First-principles data

| crystal | symmetry | system | theory | calculated electronic band gap [eV] | expt. |
|---|---|---|---|---|---|
| triclinic Zn3CdAl4As4O4 | P1 | - | evGW@r2SCAN | 1.64 | - |
| Ir3Li | P4/mmm | on the lattice of Ir3Zn | r2SCAN meta-GGA | 0.00 | - |
| orthorhombic V6NbMo | Amm2 | - | HSE06 hybrid DFT | 0.00 | - |
| Pb3CdS2Se2 | R3m | - | DD-r2SCANH | 1.12 | - |
| cubic TaNbW2 | Fm-3m | - | HSEsol | 0.00 | - |
| tetragonal AgMg2GaSe4 | I-42m | - | HSE06 hybrid DFT | 2.49 | - |
| tetragonal AgHg2InTe4 | I-42m | - | MS0 | 0.00 | - |
| tetragonal ScMnAsO | P4/nmm | - | PBEsol+SOC | 0.00 | - |
| cubic double perovskite Ba2LuBiO6 | - | - | r2SCANh+SOC | 3.35 | - |
| titanium dioxide(B) | - | +1.5% shear, axes [001] and [010] | HISS | 5.14 | TiO2 (TiO2 (B), C2/m): band gap = 3.0 eV (n-type) |
| monoclinic ZnPbSn2Te4 | P2/m | - | HSE06 hybrid DFT | 0.00 | - |
| Ti2WPd3Ge3 | Amm2 | - | HSE03 | 0.00 | - |
| tetragonal Sr2CaBN3 | P4/mmm | - | PBEsol+SOC | 0.82 | - |
| trigonal Hf2TiTe6 | P-3m1 | +1% biaxial strain parallel to (0001) | r2SCAN-L | 0.00 | - |
| rhombohedral cadmium metasilicate | R-3 | - | evGW0@r2SCAN | 4.69 | CdSiO3 (P21/c): band gap = 5.1 eV (powder, 10 K, synchrotron UV-VUV luminescence excitation edge) |
| monoclinic SrY2F8 | C2/m | - | GLLB-SC | 12.82 | - |